Calculated properties

BaSrGeSe4 in P21/m, In incorporated on the Ge sublattice (In_Ge), sublattice concentration 1/4 | r²SCAN (remark: doubtful) | substitution energy 0.27 eV
KSnF3 in R-3 | SevenNet-0 (machine-learned potential) | volume 19.3 Å³ per atom [measured: KSnF3 (P-1): volume 19.00 Å³/atom (293 K, diffraction)]
Co3Pt3Ni2(100) slab in Immm, 7.3 Å thick film | r²SCAN | work function 4.85 eV
HgCoS2 in R-3m | r²SCAN | volume 18.5 Å³ per atom
RbLiWO4 in I-4 | r²SCAN | volume 18.6 Å³ per atom
Ru4FeIr4(101) slab in I4/mmm, 3.4 Å thick film | PBEsol | work function 4.97 eV
Y2OBr2 in C2/m, sheet, 1 layer | LDA | electron affinity 4.42 eV
TiMo6CrN8 in P-1 | HSE06 | density of states within about 0.4 eV of the Fermi level 0.291 states/eV per atom
SrPtZn in P4/nmm, (100) surface, 4.3 Å film | r2SCAN+SOC | surface energy 0.82 J/m²
Rh2Al5 in P63/mmc, Sn incorporated on the Al sublattice (Sn_Al) (next to 8 Al and 4 Rh), sublattice concentration 1/20 | HSE06 | density of states within about 0.4 eV of the Fermi level 0.183 states/eV per atom
MgGa2SnAs4 in I-42m, Al substituting for Ga, 1 in 8 | r2SCAN+D3(BJ) (remark: doubtful: it includes the strain energy of another functional's geometry) | substitution energy -0.35 eV
Fe5Pt5Pd2, (100) slab, about 12 Å thick, orientation given in the ordered crystal's axes, with nickel in place of the outermost iron | PBEsol | theoretical band gap 0.00 eV
NbNi2Al in P63/mmc, Zn incorporated on the Al sublattice (Zn_Al), sublattice concentration 1/8 | r2SCAN+SOC (remark: doubtful: the average over energy may be far from the value at the Fermi level itself, and can even change the other way) | density of states within about 0.4 eV of the Fermi level 0.522 states/eV per atom
La3Te2S in P-3m1, neutral S vacancy (V_S), 24-atom simulation cell, with respect to the elemental phases | PBEsol | defect formation energy 4.96 eV
TiV2Mo(110) slab in F-43m, 8.6 Å thick film | LDA (remark: doubtful: it includes the strain energy of another functional's geometry) | surface energy 2.55 J/m²
Ta6PdPt in Pm-3 | HSE06 | energy of formation -0.36 eV per atom
BaRh2GeP in I4mm | PET-OMat-S (machine-learned potential) | bulk modulus 75 GPa
NiAl3 in Pnma, Pt substituting for Ni, 1 in 8 | MS1 (remark: doubtful: it includes the strain energy of another functional's geometry) | substitution energy -1.13 eV
MgAgP(110) slab in F-43m, 4.3 Å thick film | HSE06 | theoretical smallest direct gap 1.138 eV
HfTi2Ru4Al in Pmmm | r²SCAN | density 9.914 g/cm³ | mean distance to the nearest neighbour 2.623 Å | lattice constant a 3.117 Å | lattice constant b 4.352 Å | lattice constant c 8.711 Å | mean distance from Hf to its 8 nearest neighbours 2.703 Å
Ta2C in P-31m | HSE06 | theoretical band gap 0.00 eV [measured: Ta2C (hexagonal): band gap 0 eV (metallic, no gap)]
NbAu2 in I4/mmm, Zr substituting for Nb, 1 in 9 | HSE06 | density of states within about 0.4 eV of the Fermi level 0.523 states/eV per atom
Ti4Ru5Ge in P4/mmm | HISS (remark: doubtful) | density of states within about 0.2 eV of the Fermi level 0.106 states/eV per atom
GeS2-II | PBEsol | elastic constant C44 25.19 GPa | Poisson's ratio (Hill average) 0.232 | longitudinal speed of sound in a polycrystal 3.502 km/s | transverse speed of sound in a polycrystal 2.069 km/s | elastic Debye temperature 238.6 K [measured: GeS2 (amorphous): Debye temperature 170 K (low-temperature limit)]
SrZn2P2 in P-3m1, Cu incorporated on the Zn sublattice (Cu_Zn), sublattice concentration 1/12 | LDA (remark: doubtful: it includes the strain energy of another functional's geometry) | substitution energy 0.64 eV
TbTi2Ga4 in I4/mmm, Nb substituting for Ti, 1 in 8 | r²SCAN | density of states within about 0.4 eV of the Fermi level 0.669 states/eV per atom | spin polarisation near the Fermi level -26.75 % | net spin moment of the cell 30.73 μB | largest spin moment on one atom 5.946 μB
U2O2Cl5 in Cmmm | rMS-RPBEl | net moment 0.33 μB per atom
MgCoAs(010) slab in Pnma, 7.9 Å thick film | r2SCAN-L | work function 4.24 eV
Pt4Ag5 in I4/mmm | EAM (force field) | shear modulus (Hill average) 45.70 GPa | Young's modulus (Hill average) 124.7 GPa | elastic constant C11 202.1 GPa | elastic constant C12 97.12 GPa | elastic constant C13 144.1 GPa | elastic constant C33 227.4 GPa
InS, freestanding sheet | r²SCAN | hole mass (harmonic mean over directions) 4.092 m_e
BaCdP2O7 in P-1, Lu incorporated on the Ba sublattice (Lu_Ba), sublattice concentration 1/4 | r²SCAN | lattice constant a 5.786 Å | lattice constant b 7.008 Å | lattice constant c 7.461 Å | mean distance from the doped site to its 10 nearest neighbours 2.651 Å | change in volume per atom -1.277 %
Mg2Ag3In in P-3m1 | PBEsol | elastic constant C33 161.9 GPa | elastic constant C44 24.04 GPa | Poisson's ratio (Hill average) 0.341 | longitudinal speed of sound in a polycrystal 3.976 km/s | transverse speed of sound in a polycrystal 1.954 km/s | elastic Debye temperature 248.8 K